| compound | symmetry | case | experiment | functional | remark | result |
|---|---|---|---|---|---|---|
| α-Cr | - | 6 GPa | Cr (Im-3m) at ambient pressure: volume = 11.99 Å³/atom (diffraction) | ADP (force field) | - | volume 11.6 Å³/atom |
| monoclinic Hf2 Se5 Te1 Zr1 | Cm | (100) in-plane biaxial strain of -1.5% | - | optB88-vdW | - | volume 26.4 Å³/atom |
| hexagonal TaPbSe₂ (tantalum lead selenide) | P-6m2 | -2% [11-20] uniaxial strain | - | DFT-LDA | - | density of states within about 0.2 eV of the Fermi level 0.402 states/eV per atom; mean Fermi velocity 5.097 10⁵ m/s; uniaxial stress, positive in tension -2.691 GPa |
| rhombohedral N8 Si3 Zr3 | R3 | - | - | DFT (PBEsol) | - | lattice constant a 9.186 Å; lattice constant c 6.701 Å; density 4.781 g/cm³; mean distance to the nearest neighbour 1.810 Å; shortest distance from Zr to its first shell of neighbours 1.981 Å; longest distance from Zr to its first shell of neighbours 2.224 Å |
| orthorhombic O13 Pb4 Sb2 Ti2 | Imm2 | (100) in-plane biaxial strain of +0.75% | - | DFT (PBE) | - | volume 14.1 Å³/atom |
| trigonal Co1 I1 Ni1 P1 | P3m1 | - | - | rev-vdW-DF2 | - | volume 19.4 Å³/atom |
| trigonal Ga1 Ge2 Sb1 Te5 | P3m1 | P3m1 ordered phase, 10% dissimilar pairs | - | rev-vdW-DF2 | - | density 6.296 g/cm³; mean distance to the nearest neighbour 2.893 Å; lattice constant a 4.164 Å; lattice constant c 34.25 Å |
| 312 MAX phase Ti₃C₂Ge | - | - | - | PET-OMAD-S (machine-learned potential) | - | volume 12.0 Å³/atom |
| cubic LiAg₇ intermetallic | Fm-3m | - | - | DFT (PBEsol) | - | lowest optical phonon at the zone centre (negative if imaginary) 61.32 cm⁻¹ |
| orthorhombic ordered GeS₀.₅Se₀.₅ | Pmn2₁ | - | - | rev-vdW-DF2 | - | volume 22.2 Å³/atom |
| cristobalite-type BAsO₄ | - | (110) in-plane biaxial strain of +1.5% | - | DFT (PBEsol) | - | energy relative to the unstrained cell 1.643 meV/atom; mean in-plane stress, positive in tension 1.817 GPa |
| stannite Cu₂CdSnS₄ | I-42m | - | - | DFT (PBEsol) | - | volume 20.8 Å³/atom |
| orthorhombic Ag1 Br3 Cl3 Cs2 In1 | Fmm2 | - | - | DFT (PBEsol) | - | volume 30.3 Å³/atom |
| cubic YSn₂ intermetallic | Fd-3m | - | - | DFT (r2SCAN) | doubtful: the cell is unstable against strain in DFT | elastic constant C11 20.58 GPa; elastic constant C12 75.51 GPa; elastic constant C44 -7.04 GPa |
| trigonal ordered Mg₀.₂₅Cd₀.₂₅Zn₀.₅O | P3m1 | -2% [11-20] uniaxial strain | - | DFT (PBE) | - | volume 13.3 Å³/atom |
| tetragonal Fe | I4/mmm | - | Fe (fcc, Fm-3m): ordered moment = 0.7 μB (for Fe, metastable fcc phase) | PW91 | - | density of states within about 0.4 eV of the Fermi level 1.256 states/eV per atom; largest spin moment on one atom 1.541 μB |
| monoclinic ordered Ga₀.₅Al₀.₅N | Cm | Cm ordered phase, 50% dissimilar pairs | - | PET-OMAD-S+D3(BJ) (machine-learned potential) | - | energy relative to the Cm order with 56% unlike pairs 1.004 meV/atom |
| monoclinic TaNbO₅ (tantalum niobium oxide) | Pm | (001) in-plane biaxial strain of -1.6% | - | DFT (PBEsol) | - | lattice constant a 3.777 Å; lattice constant b 3.791 Å; lattice constant c 6.844 Å; density 6.238 g/cm³; mean distance to the nearest neighbour 1.899 Å; shortest distance from Nb to its first shell of neighbours 1.868 Å |
| B2 CoAl | Pm-3m | - | - | DFT (PBEsol) | - | density of states within about 0.2 eV of the Fermi level 0.420 states/eV per atom; mean Fermi velocity 3.211 10⁵ m/s |
| orthorhombic ordered W₀.₅Mo₀.₅Si₂ | Cmme | (010)-plane biaxial strain: +2%, cell clamped out of plane | - | optB88-vdW | - | calculated band gap 0.00 eV |
| hcp Cu | P63/mmc | +2% biaxial strain in the (0001) plane, other dimensions held | - | DFT (PBE) | doubtful | energy relative to the unstrained cell 9.499 meV/atom |
| cubic OsCo intermetallic | Pm-3m | - | - | PET-OMat-S (machine-learned potential) | doubtful: the cell is unstable against strain in DFT | elastic constant C11 250.0 GPa; elastic constant C12 311.4 GPa; elastic constant C44 210.9 GPa |
| orthorhombic ordered Sn₀.₅Si₀.₅O₂ | Cmmm | (010) in-plane biaxial strain of +0.5% | - | rigid-ion Morse (force field) | - | volume 10.2 Å³/atom |
| cubic Rb₄WS₄ (rubidium tungsten sulfide) | P-43m | - | - | MS2 | - | calculated band gap 0.00 eV |